First-principles data

| compound | symmetry | theory | mean atomic volume [Å3/atom] | experiment |
|---|---|---|---|---|
| Al5CuNi4 | C2/m | GGA-PBE | 13.2 | - |
| Pd2SiGe | P21 | GGA-PBE | 15.8 | - |
| pyrite-type PdSe2 | - | LDA | 18.9 | PdSe2 (Pbca): volume = 21.20 Å³/atom (diffraction) |
| Fe5Co4Ni | P4/mmm | GGA-PBEsol | 11.0 | - |
| AlBN2 | Cm | LDA | 8.4 | - |
| Cs2Ni2PdSe4 | C2/m | GGA-PBE | 29.4 | - |
| SrCaF4 | R-3m | GGA-PBEsol | 14.6 | - |
| CuInAl | F-43m | PET-OMAD-S (machine-learned potential) | 18.0 | - |
| L12 Ni3Fe | Pm-3m | SevenNet-l3i5 (machine-learned potential) | 11.1 | volume = 11.14 Å³/atom (diffraction) |
| AgPb | Pm-3m | r²SCAN | 23.8 | - |
| CaAgP | P-62m | GGA-PBEsol | 19.1 | volume = 19.93 Å³/atom (diffraction) |
| GeSb2Se4 | R3m | LDA | 24.4 | - |
| ScNbSi2 | Pmc21 | r²SCAN | 16.3 | - |
| ZrHfC2 | R-3m | r²SCAN | 12.8 | - |
| ZrSnGeSiO8 | Imm2 | GGA-PBEsol | 10.6 | - |
| MgIn2Se4 | R-3m | rev-vdW-DF2 | 27.6 | - |
| NaTaS2O | P4/mmm | SevenNet-l3i5 (machine-learned potential) | 18.7 | - |
| YGa3O6 | R3 | SevenNet-0 (machine-learned potential) | 11.1 | - |
| Al2InB3Sb6 | Cm | GGA-PBEsol | 24.0 | - |
| InGa2As2Sb | P3m1 | r²SCAN | 26.8 | - |
| Ba2AlAs | Amm2 | SevenNet-l3i5 (machine-learned potential) | 34.8 | - |
| Mg6SeS5 | P31m | PET-MAD-S 1.6 (machine-learned potential) | 23.3 | - |
| CoTiO3 | R-3 | rigid-ion Morse (force field) | 10.6 | volume = 10.27 Å³/atom (diffraction) |
| Cu2Al3 | Immm | GGA-PBEsol | 13.8 | - |
| tetragonal TlInTe2 | I4/mcm | GGA-PBE | 34.7 | volume = 32.38 Å³/atom (diffraction) |
| Ca3MgF8 | Pm-3m | GGA-PBE | 13.1 | - |
| SrZnPF | P4/nmm | PET-OMat-S (machine-learned potential) | 18.6 | volume = 18.31 Å³/atom (diffraction) |
| L12 Fe3Pt | Pm-3m | PET-OMat-S (machine-learned potential) | 13.1 | volume = 14.49 Å³/atom (diffraction) |
| TaNbO5 | Pmc21 | SevenNet-0 (machine-learned potential) | 18.7 | - |
| Al3P2As | Imm2 | GGA-PBEsol | 21.2 | - |
| BaAl2B2O7 | R32 | optB88-vdW | 15.2 | - |
| Cs2MgSbI | Cc | PET-OMAD-S (machine-learned potential) | 45.6 | - |